Computed values

[HSE06] ordered PbGe0.5Si0.5O4 (C2/m): average volume per atom = 11.0 A^3/atom
[PBEsol] Ge7C (Amm2) (remark: without LO-TO splitting): highest Γ-point phonon frequency = 525 cm-1
[PET-OMAD-S (machine-learned potential)] InGa3N3As (Cm): average volume per atom = 14.6 A^3/atom
[PBEsol] TiAl3-type TaNi3, -3.6% biaxial strain in (001), no Poisson relaxation (remark: without LO-TO splitting): highest Γ-point phonon frequency = 302 cm-1
[r2SCAN] ordered In0.25Ga0.25Al0.5N (I-4), -1.5% isotropic strain within the (001) plane: length of lattice vector a = 4.501 Å, lattice parameter c = 9.192 Å, density ρ = 5.254 g cm⁻³, average nearest-neighbor distance = 1.925 Å, shortest N nearest-neighbour distance = 1.883 Å, longest center-to-vertex distance in the N coordination polyhedron = 2.126 Å
[PET-OMat-S (machine-learned potential)] ordered AlP0.8As0.2 (I-4), at a pressure of 0.5 GPa: mean κ_lat (T = 300 K) = 39.67 W/(m K), phonon thermal conductivity κ_ph in the plane normal to c at 300 K = 40.07 W/(m K), lattice contribution to the c-axis thermal conductivity at 300 K = 38.88 W/(m K), directionally averaged lattice thermal conductivity at 300 K without isotope scattering = 39.67 W/(m K)
[BEEF-vdW] H3SBr (R3m), uniaxial [1-100] strain of +3%, laterally clamped (remark: doubtful: it relaxed to a cell whose proportions differ from the given one's by over 8%): E(ε) − E(0) = 0.757 meV atom⁻¹, σ_uniaxial (tensile > 0) = 0.609 GPa
[PBEsol] Pb5S2Se2Te (R3m), +2% uniaxial strain along [0001], other dimensions held: E(ε) − E(0) = 2.646 meV atom⁻¹, σ_uniaxial (tensile > 0) = 1.491 GPa
[vdW-DF2] InSnCu4 (F-43m): density of states within about 0.2 eV of the Fermi energy = 0.224 states/eV per atom
[r2SCAN] Ca2SrI6 (P-62m): lowest zone-center optical phonon frequency (negative if imaginary) = -80.30 cm-1
[PBEsol] Hf2TaIn (P4/mmm): bulk resistivity × MFP, directional mean = 10.89 10⁻¹⁶ Ω m², resistivity–mean free path product in the basal plane = 8.935 10⁻¹⁶ Ω m², ρλ figure of merit for c-axis transport = 19.37 10⁻¹⁶ Ω m², polycrystalline Poisson's ratio ν (Hill average) = 0.324
[r2SCAN+D3(BJ)] ordered Sb2Te2.75S0.25 (Pm): average volume per atom = 33.1 A^3/atom
[PBEsol] CaInVF6 (P312), -1.5% uniaxial strain along [0001]: maximum site-projected spin moment = 1.607 μB, E(ε) − E(0) = 0.245 meV atom⁻¹, σ_uniaxial (tensile > 0) = -0.298 GPa
[HSE06] ordered EuHf0.5Zr0.5P2 (P2/m) (remark: not the ground state; without LO-TO splitting): highest Γ-point phonon frequency = 324 cm-1
[AM05] SnGe2 (P-3m1): average volume per atom = 27.0 A^3/atom
[PET-MAD-S 1.6 (machine-learned potential)] In2AlGaTe6 (P1): K_0 = 23 GPa
[LDA] ScBa2TaO6 (Amm2) (remark: doubtful): theoretical direct gap E_g,dir = 1.109 eV [experiment: ScBa2TaO6 (Fm-3m): band gap = 4.66 eV (powder, diffuse reflectance)]
[SevenNet-l3i5 (machine-learned potential)] TiZnAl2 (I4/mmm): elastic stiffness c44 = 38.45 GPa, polycrystalline Poisson's ratio ν (Hill average) = 0.337, longitudinal wave velocity of the polycrystalline aggregate = 5.817 km/s, speed of sound (shear waves, polycrystal) = 2.884 km/s, θ_D from elastic constants = 384.6 K
[LDA] ordered Cd0.6Hg0.4S0.2Se0.8 (R3m) (remark: doubtful: it includes the strain energy of another functional's geometry): ΔE_f = -0.41 eV per atom
[TASK] ZnSiN2 (I-42d): CBM effective mass = 0.36 m0
[EAM (force field)] AlCu (P6/mmm): average volume per atom = 14.8 A^3/atom [experiment: AlCu (C2/m): volume = 14.03 Å³/atom (diffraction)]
[HSE06] ZnIn2SiN4 (I-42m): average volume per atom = 12.7 A^3/atom
[r2SCAN] Cs2AgAs (Cmcm), +4.5% isotropic strain within the (001) plane: lowest zone-center optical phonon frequency (negative if imaginary) = 32.93 cm-1, mean clamped-ion dielectric constant = 6.156, zero-frequency electronic refractive index (directional average) = 2.481
[BEEF-vdW] SbNO (Cc), +1% biaxial strain in the (001) plane: E(ε) − E(0) = 0.265 meV atom⁻¹, direction-averaged in-plane stress σ_ip (positive for tension) = 0.293 GPa